DFT results

HSE06@PBE run on beta-Ge2Hg3K2S8 finished: calculated band-gap energy = 2.37 eV; vs expt.: band gap = 2.7 eV (monoclinic)
MACE-MPA-0 (machine-learned potential) run on GeN4Si2 (#6), +1.5% equibiaxial strain in (001) finished: volume = 11.5 Å³ per atom
SevenNet-0 (machine-learned potential) run on NiPd (#166), +1.5% (0001) biaxial strain, out-of-plane dimension fixed finished: strain energy = 6.115 meV per atom, average in-plane normal stress (+ tensile, − compressive) = 4.663 GPa
PET-OMat-S (machine-learned potential) run on Cd3MgS2Se2 (#35) (remark: without LO-TO splitting) finished: highest optical phonon frequency at Γ = 309 cm-1
PBE run on HfMo3N4 (P-3m1), -4.5% biaxial strain in the (0001) plane finished: volume = 9.8 Å³ per atom
PBEsol run on GaP (R-3m) finished: conduction-band effective mass = 0.27 m0; vs expt.: GaP (zincblende, F-43m): electron mass = 0.35 m_e
r2SCAN run on bcc tin (#229) finished: volume = 27.0 Å³ per atom; vs expt.: Sn (I41/amd): volume = 27.06 Å³/atom (298 K, diffraction)
rVV10 run on PbSiP2 (R3m), at 4 GPa finished: unit-cell parameter a = 3.699 Å, cell parameter along the c axis = 24.43 Å, density ρ = 5.115 g/cm^3, average distance from each atom to its closest neighbor = 2.345 Å, shortest Si nearest-neighbour distance = 2.198 Å, maximum first-shell bond length around silicon = 2.334 Å